{"formula": "Ga-I", "case": "-1% strain applied along the [010] axis", "xc": "GGA-PBE", "density of states within about 0.2 eV of the Fermi level [states/eV per atom]": 0.226, "mean Fermi velocity [10⁵ m/s]": 7.759}
{"formula": "orthorhombic AgPdSi2", "sg": "#63", "xc": "GGA-PBE", "density of states within about 0.2 eV of the Fermi level [states/eV per atom]": 0.382}
{"formula": "cubic CdPtInPb", "sg": "#216", "xc": "SCAN", "density of states within about 0.2 eV of the Fermi level [states/eV per atom]": 0.504, "mean Fermi velocity [10⁵ m/s]": 9.721}
{"formula": "tetragonal HfWO4", "sg": "#123", "xc": "GGA-PBEsol", "density of states within about 0.2 eV of the Fermi level [states/eV per atom]": 0.693}
{"formula": "tetragonal AgAuO", "sg": "#123", "case": "pressure: 2.5 GPa", "xc": "revPBE", "density of states within about 0.2 eV of the Fermi level [states/eV per atom]": 0.230, "mean Fermi velocity [10⁵ m/s]": 7.784}
{"formula": "HfVN2", "sg": "P-6m2", "xc": "GGA-PBEsol", "density of states within about 0.2 eV of the Fermi level [states/eV per atom]": 0.432, "mean Fermi velocity [10⁵ m/s]": 3.345}
{"formula": "cubic Ni", "sg": "#229", "observed": "Ni (fcc, Fm-3m): ordered moment = 0.6 μB (for Ni, 0 K, neutron diffraction)", "xc": "GGA-PBEsol", "density of states within about 0.2 eV of the Fermi level [states/eV per atom]": 1.815, "mean Fermi velocity [10⁵ m/s]": 2.476, "spin polarisation near the Fermi level [%]": -61.62, "largest spin moment on one atom [μB]": 0.551, "energy relative to the fcc structure [meV/atom]": 104.1}
{"formula": "cubic La2FeMnO6", "sg": "#225", "xc": "AM05", "density of states within about 0.2 eV of the Fermi level [states/eV per atom]": 0.414, "spin polarisation near the Fermi level [%]": -56.97, "largest spin moment on one atom [μB]": 2.830}
{"formula": "monoclinic NiPS3", "sg": "#12", "case": "+3% strain applied along the [100] axis", "observed": "unstrained NiPS3 (monoclinic layered honeycomb, C2/m): ordered moment = 1.05 μB (for Ni, quoted from earlier experiment)", "xc": "PBE+D3(BJ)", "remark": "not the ground state", "density of states within about 0.2 eV of the Fermi level [states/eV per atom]": 0.289, "spin polarisation near the Fermi level [%]": -4.14, "largest spin moment on one atom [μB]": 1.187, "energy relative to the unstrained cell [meV/atom]": 6.134, "uniaxial stress, positive in tension [GPa]": 3.718}
{"formula": "Li2CuBi", "sg": "Fm-3m", "xc": "GGA-PBE", "density of states within about 0.2 eV of the Fermi level [states/eV per atom]": 0.353, "mean Fermi velocity [10⁵ m/s]": 6.979}
{"formula": "WReO6", "sg": "P4/mmm", "case": "+3% uniaxial strain along [001], other dimensions held", "xc": "DFT-LDA", "density of states within about 0.2 eV of the Fermi level [states/eV per atom]": 0.173}
{"formula": "orthorhombic MnPtNi2", "sg": "#25", "case": "biaxially strained by -2.4% in the (010) plane", "xc": "PW91", "density of states within about 0.2 eV of the Fermi level [states/eV per atom]": 0.981, "spin polarisation near the Fermi level [%]": 4.29, "largest spin moment on one atom [μB]": 3.321}
{"formula": "cubic MoPtSi", "sg": "#216", "xc": "GGA-PBEsol", "density of states within about 0.2 eV of the Fermi level [states/eV per atom]": 1.247, "mean Fermi velocity [10⁵ m/s]": 2.468}
{"formula": "monoclinic TaTi3Si3Ge", "sg": "#6", "case": "+1.2% shear, axes [100] and [010]", "xc": "optB88-vdW", "density of states within about 0.2 eV of the Fermi level [states/eV per atom]": 0.614, "energy relative to the unstrained cell [meV/atom]": 0.715, "shear stress [GPa]": 0.504}
{"formula": "trigonal Cd3O2Se", "sg": "#164", "xc": "LAK", "density of states within about 0.2 eV of the Fermi level [states/eV per atom]": 0.112}
{"formula": "Si3CGe2", "sg": "P3m1", "case": "+2.25% biaxial strain in the (0001) plane", "xc": "SCAN", "remark": "doubtful", "density of states within about 0.2 eV of the Fermi level [states/eV per atom]": 0.066}